Calculated properties

| Compound | Symmetry | System | Functional | Remark | Result | experiment |
|---|---|---|---|---|---|---|
| Cs3Bi3S3TeSe2 | Cm | - | r2SCAN+rVV10 | doubtful: it includes the strain energy of another functional's geometry | formation energy -0.90 eV/atom | - |
| NbSi | P213 | - | optB88-vdW | - | density of states within about 0.2 eV of the Fermi level 0.543 states/eV per atom | - |
| MoCu3Te4 | P-43m | P(Te) defect, 1 in 16 | hybrid DFT (HSE06) | - | density of states within about 0.4 eV of the Fermi level 0.490 states/eV per atom | - |
| Ti3Te2 | I4/mmm | two-dimensional structure, 1 layer | HSE06+D3(BJ) | - | density of states within about 0.2 eV of the Fermi level 0.443 states/eV per atom | - |
| Y5ZrSb6 | C2/m | neutral Va(Y) defect (site 1 of 3), 36-atom cell, from the pure elements | hybrid DFT (HSE06) | doubtful: it includes the strain energy of another functional's geometry | formation energy 3.97 eV | - |
| CsLiCd3O4 | Cm | - | MACE-MPA-0 (machine-learned potential) | - | formation energy -1.31 eV/atom | - |
| Y2Hf2Ir3 | R-3m | - | hybrid DFT (HSE06) | - | density of states within about 0.2 eV of the Fermi level 0.257 states/eV per atom | - |
| CaCuSb | P63/mmc | neutral Va(Sb) defect, 24-atom cell, from the pure elements | optB88-vdW | - | formation energy 3.01 eV | - |
| Ca3ZnN | Pm-3m | - | DFT (r2SCAN) | - | volume 23.1 Å³/atom | - |
| Ba3SrCu2As2O2 | Pm | - | DFT (r2SCAN) | - | volume 23.8 Å³/atom | - |
| TiCuAl | P-6m2 | (11-20) surface, 8.4 Å film | DFT (r2SCAN) | - | mean distance to the nearest neighbour 2.521 Å; distance between the film's outermost nuclei 6.615 Å; shortest distance between two atoms 2.375 Å | - |
| In3GaTe4 | - | two-dimensional structure | PBEsol+D3(BJ) | doubtful | electron affinity 3.90 eV | - |
| paramontroseite vanadium dioxide | Pnma | Zr(V) defect, 1 in 8 | DFT (r2SCAN) | - | spin polarisation near the Fermi level 99.27 %; net spin moment of the cell 7 μB | - |
| Ge5Si4C | Imm2 | Al substituting for Si (site 1 of 4), 1 in 20 | DFT (r2SCAN) | - | lattice constant a 3.757 Å; lattice constant b 3.803 Å; lattice constant c 26.96 Å; mean distance from the doped site to its 4 nearest neighbours 2.319 Å; change in volume per atom 0.384 % | - |
| MgAu6Zn5 | C2/m | neutral C(i) defect, 24-atom cell, from the pure elements | BEEF-vdW | doubtful: it includes the strain energy of another functional's geometry | formation energy 4.31 eV | - |
| CoI2O6 | P21 | - | hybrid DFT (HSE06) | - | lattice constant a 5.521 Å; lattice constant b 5.289 Å; lattice constant c 9.392 Å; density 4.950 g/cm³; mean distance to the nearest neighbour 1.837 Å; β of the conventional cell 90.20 ° | a = 10.939, b = 5.086, c = 10.933 Å (powder X-ray diffraction, on the paper's own axes); CoI2O6 (phase not stated): density = 5.008 g/cm³ (291 K) |
| RbKZrCl6 | I-4 | - | DFT (r2SCAN) | - | volume 29.3 Å³/atom | - |
| CrNi2(0 0 1) surface | I4/mmm | 10.7 Å film | DFT (LDA) | - | density of states within about 0.2 eV of the Fermi level 1.166 states/eV per atom | - |
| BeZn2Te3(1 0 0) surface | Imm2 | 6.3 Å film | r2SCAN+rVV10 | - | electron affinity 3.67 eV | - |
| MgVO3 | Cmcm | - | EV93 | - | largest spin moment on one atom 1.010 μB | - |
| LaAu3Al3 | - | film with its surfaces parallel to the (100) planes, about 9 Å thick (on the ordered crystal's own axes), with Ga for the outermost Al | hybrid DFT (HSE06) | - | density of states within about 0.2 eV of the Fermi level 0.345 states/eV per atom | - |
| Rh5CuAl4(1 1 0) surface | P4/mmm | 4.2 Å film | DFT-PBEsol | - | surface energy 2.25 J/m2 | - |
| Co3Cu3Al8 | P-1 | neutral Cu(Al) defect (site 1 of 4), 28-atom cell, from the pure elements | SOGGA11 | doubtful: it includes the strain energy of another functional's geometry | formation energy 1.06 eV | - |
| Ti2Te | C2/m | (100) surface, 14.1 Å film | vdW-DF-C09 | - | theoretical band gap 0.00 eV | - |